DFT results

## Y2Pt4InGe3 (C222), Sn substituting for Ge (8-fold site), 1 in 9
GGA-PBEsol results
lattice parameter a: 5.806 Å
b: 5.837 Å
lattice constant c: 11.13 Å
avg. dopant–NN distance (8 neighbors): 2.853 Å
atomic volume change ΔΩ/Ω0: 1.287 %

## Sc5Sb4S (I4/mmm, no. 139), (110)-oriented surface, 11.4 Å slab
SOGGA results
remark: doubtful: it includes the strain energy of another functional's geometry
γ_surf: 0.60 J m-2

## ordered Cd0.125Hg0.375Zn0.5Te (Pmm2, no. 25), substitutional In on the Hg site (In(Hg)) (site 2 of 2), 1/6 substitution
LDA results
substitution energy E_sub: 0.32 eV

## ReFeCa2O6 (P21/c, no. 14)
vdW-DF2 results
electronic density of states near the Fermi level (within about 0.4 eV): 0.459 states/eV per atom
spin polarization near the Fermi level: 25.04 %
largest local magnetic moment (spin contribution): 0.500 μB
observed: ordered moment 4 μB (monoclinic double perovskite, low-temperature phase 1, for Fe, 2 K, neutron powder diffraction)

## Sb2AsS2 (C2/m, no. 12), substitutional Mo on the Sb site (Mo(Sb)) (3-fold site), 1/12 substitution
HISS results
theoretical largest Eg near the Fermi energy: 0.809 eV
theoretical ε(lowest unoccupied) − ε(highest occupied): 0.809 eV
net magnetic moment of the simulation cell (spin only): 3 μB
largest local magnetic moment (spin contribution): 2.185 μB

## YPtAu2 (I4/mmm), (100) surface, 4.1 Å film
GGA-PBEsol results
remark: doubtful
electronic density of states near the Fermi level (within about 0.2 eV): 0.572 states/eV per atom

## Co3Ge2 (R-3m), (10-11) surface, 12.5 Å film
r²SCAN results
theoretical band gap Eg: 0.00 eV

## Hf2NbAg (P4/mmm), neutral Hf vacancy, 32-atom cell, from the pure elements
HSE06 results
remark: doubtful: it includes the strain energy of another functional's geometry
formation energy E_f: 2.51 eV